Simulation summary

| compound | symmetry | system | observed | functional | remark | result |
|---|---|---|---|---|---|---|
| Li2MgBr4 | Cmmm | ε_[010] = -0.8%, uniaxial | - | HSE | - | V/N 23.7 Å³ per atom |
| GaSb4P2As3 | R3m | - | - | r²SCAN | - | DOS near E_F (about ±0.2 eV) 0.125 states/eV per atom |
| Ag2MgI4 | Cmmm | - | - | r²SCAN0 | - | calculated smallest direct gap 2.676 eV |
| CsCuSe | P63/mmc | same cell size and shape as TlCuSe | - | GGA-PBEsol | - | average nearest-neighbor distance 2.690 angstrom; mean bond length between the Cs site and its 12 nearest neighbours 3.329 angstrom |
| NbSnAs | P4/nmm | - | - | SevenNet-l3i5 (machine-learned potential) | without LO-TO splitting | highest-frequency Γ mode without LO–TO splitting 241 cm^-1 |
| Ca2SnO4 | Pbam | biaxially strained by +3% in the (010) plane, cell otherwise fixed | - | HSE | - | average nearest-neighbor distance 2.182 angstrom; d_min(O–first shell) 2.030 angstrom; maximum first-shell O–neighbour separation r_max 2.578 angstrom |
| La2Pt3Ag3 | Amm2 | - | - | r²SCAN | - | lattice parameter a 4.593 angstrom; unit-cell edge length b 5.845 angstrom; c 12.72 angstrom; density ρ 11.54 g/cm^3; average nearest-neighbor distance 2.872 angstrom; d_min(Ag–first shell) 2.824 angstrom |
| Sc3GaAl4N8 | Cm | +1% biaxial strain in the (010) plane | - | GGA-PBEsol | doubtful | direction-averaged hole mass m_h (harmonic mean) 3.580 m_e |
| Cd3Sn4S3Se4 | R3m | - | - | MACE-MPA-0 (machine-learned potential) | - | V/N 24.7 Å³ per atom |
| Mn2AlB2 MAB phase | Cmmm | ε_[001] = -1%, uniaxial | unstrained Mn2AlB2 (Cmmm): volume 9.35 Å³/atom (diffraction) | r²SCAN | - | V/N 8.8 Å³ per atom |
| CO2 phase III | - | - | CO2 (Pa-3): volume 14.82 Å³/atom (150 K, diffraction) | PBEsol+D3 | - | V/N 13.1 Å³ per atom |
| ordered TaReS2.5Te1.5 | P3m1 | - | - | HSE06+D3(BJ) | doubtful: it includes the strain energy of another functional's geometry | formation energy from the elements -0.61 eV atom⁻¹ |
| GaAl6Sb4As3 | R3m | biaxially strained by +1.5% in the (0001) plane | - | GGA-PBEsol | - | elastic strain energy 4.537 meV/atom; ⟨σ_∥⟩ (tension positive) 1.821 GPa |
| CoIn3 | P42/mnm | biaxially strained by +1.6% in the (100) plane | - | SCAN+rVV10 | - | DOS near E_F (about ±0.4 eV) 0.435 states/eV per atom |
| ordered Cd2Se0.5S0.5Po | Ama2 | - | - | PET-MAD-S 1.6 (machine-learned potential) | - | polycrystalline shear modulus in the Voigt-Reuss-Hill approximation 13.14 GPa; aggregate Young's modulus Y (VRH) 35.76 GPa; highest phonon frequency at q = 0 for the cell used in the calculation 257.5 cm^-1; total energy with respect to the I-4-ordered phase 9.368 meV/atom; Poisson's ratio (Hill) 0.361; longitudinal sound velocity v_l (polycrystalline) 3.093 km/s |
| HfFeRhAl | F-43m | - | - | MACE-MPA-0 (machine-learned potential) | - | polycrystalline shear modulus in the Voigt-Reuss-Hill approximation 92.95 GPa; aggregate Young's modulus Y (VRH) 237.7 GPa; elastic stiffness coefficient c11 286.9 GPa; elastic stiffness coefficient c12 125.0 GPa; elastic stiffness coefficient c44 102.0 GPa; Poisson's ratio (Hill) 0.279 |
| RuPd2NiSi4 | Pm | +0.5% uniaxial strain along [010] | - | r²SCAN | - | calculated band gap E_g 0.00 eV |
| WRu2Ga | P4/mmm | - | - | MACE-MPA-0 (machine-learned potential) | - | frequency of the lowest Γ-point optical mode (negative values denote imaginary frequencies) 91.26 cm^-1 |
| ordered Ti2IrSi1.5Ge0.5 | Imma | - | - | HSE12+SOC | doubtful: it includes the strain energy of another functional's geometry | total energy with respect to the Amm2-ordered phase 3.637 meV/atom |
| CoPt2Ni5 | Cmmm | - | - | PET-OMat-S (machine-learned potential) | - | frequency of the lowest Γ-point optical mode (negative values denote imaginary frequencies) 82.35 cm^-1 |
| C6H6Cl6FeO9Ru2 | P-1 | at 1.5 GPa | C6H6Cl6FeO9Ru2 (P-1) at ambient pressure: volume 16.04 Å³/atom (120 K, diffraction) | rVV10 | - | V/N 14.6 Å³ per atom |
| FeSi2 | Cmce | -3% biaxial strain in the (010) plane | unstrained FeSi2 (Cmce): volume 12.54 Å³/atom (diffraction) | CHGNet 0.3.0+D3(BJ) (machine-learned potential) | - | V/N 11.8 Å³ per atom |
| Fe2Pt5Zn | I4/mmm | spins ferromagnetic | - | HSE12 | - | net spin moment 1.09 μB per atom |
| CaAgAuGeS4 | C2 | - | - | r²SCAN | - | calculated smallest direct gap 1.254 eV |